Computed values

compound, symmetry, case, experiment, theory, remark, result
Cu3Mo13, Amm2, -, -, hybrid DFT (HSE06), -, enthalpy of formation 0.25 eV atom⁻¹
Co2PtNiSi4, Amm2, -, -, WC, -, magnetic moment per atom 0.06 μB per atom
Co3Pt2, P-3m1, +0.75% biaxial strain in the (0001) plane, -, DFT (PBEsol), doubtful, electronic DOS in a window of about ±0.2 eV centered on the Fermi energy 0.999 states/eV per atom; degree of spin polarisation around EF -37.56 %; largest local magnetic moment (spin contribution) 1.872 μB; ΔE vs. the undeformed cell 2.335 meV atom⁻¹
In4SiS3, Fmmm, -, -, DFT (r2SCAN), -, volume per atom 21.8 Å³ per atom
LaCoAuGa2, P4/nmm, -, -, DFT (PBEsol), -, enthalpy of formation -0.54 eV atom⁻¹
Fe2NiAl3, P4/mmm, -, -, DFT (LDA), -, calculated bandgap energy 0.00 eV
Ag2Cu3Al5, Cm, -0.8% biaxial strain in the (100) plane, -, DFT (PBEsol), -, volume per atom 14.9 Å³ per atom
87R-SiC, R3m, +0.8% biaxial strain in the (0001) plane, unstrained SiC (R3m): volume = 10.35 Å³/atom (diffraction), DFT (r2SCAN), -, volume per atom 10.5 Å³ per atom
Lu2Sc6SbAs7, Imm2, -2% uniaxial strain along [010], -, SG4, -, volume per atom 20.7 Å³ per atom
V9Re4, R-3m, -, -, hybrid DFT (HSE06), doubtful: it includes the strain energy of another functional's geometry, enthalpy of formation -0.13 eV atom⁻¹
In3GaAl4SbAs7, Pm, "+3.6% biaxial strain in the (100) plane, other dimensions held", -, DFT (PBEsol), -, ΔE vs. the undeformed cell 26.81 meV atom⁻¹; mean in-plane stress (negative in compression) 4.370 GPa
In7NAs6, R3m, -, -, MACE-MPA-0 (machine-learned potential), -, enthalpy of formation -0.11 eV atom⁻¹
TeO2Cl2, P4/mmm, -, -, rSCAN, doubtful: the gap is so narrow that the bands may be crossed or inverted, "calculated direct gap Eg,dir 0.743 eV"
EuPdRuGe2, I-4m2, -, -, PBEsol+SOC, -, magnetic moment per atom 1.37 μB per atom
CoPt5Cu4, P4/mmm, -, -, DFT (r2SCAN), -, magnetic moment per atom 0.27 μB per atom
Cs5AuO2Te, P4/mmm, -1.5% uniaxial strain along [001], -, revTPSS, doubtful, hole eff. mass (directional harmonic avg.) 1.824 m₀
Co4As4Te3Se, R3, on the lattice of Ir4As4Te3Se, -, hybrid DFT (HSE06), doubtful, electron effective mass 1.22 m₀
Cu4CoSn2S7, C2, -, -, DFT (PBEsol), not the ground state, largest local magnetic moment (spin contribution) 1.902 μB
RuIrO4, Pmn21, +1.2% biaxial strain in the (001) plane, -, DFT (r2SCAN), -, cell length a 3.185 Å; cell length b 9.100 Å; cell length c 4.415 Å; mass density 9.274 g/cc; mean nearest-neighbor separation 1.948 Å; distance from oxygen to the closest atom in its first coordination shell 1.925 Å
C6H4ClN3, Fdd2, -, -, DD-r²SCANH+SOC, -, calculated bandgap energy 5.30 eV
WNi7, Fm-3m, +1.6% uniaxial strain along [111], -, hybrid DFT (HSE06), doubtful, largest local magnetic moment (spin contribution) 1.043 μB
post-perovskite MgGeO3, -, -0.5% biaxial strain in the (001) plane, -, TASK, -, electron effective mass 0.37 m₀
TiTa2SnC4, R3m, -, -, WC, -, electronic DOS in a window of about ±0.2 eV centered on the Fermi energy 0.142 states/eV per atom
MgMn2O4, Fd-3m, on the lattice of MgNi2O4, -, DFT (r2SCAN), -, electronic DOS in a window of about ±0.4 eV centered on the Fermi energy 0.544 states/eV per atom; degree of spin polarisation around EF 98.75 %; largest local magnetic moment (spin contribution) 3.758 μB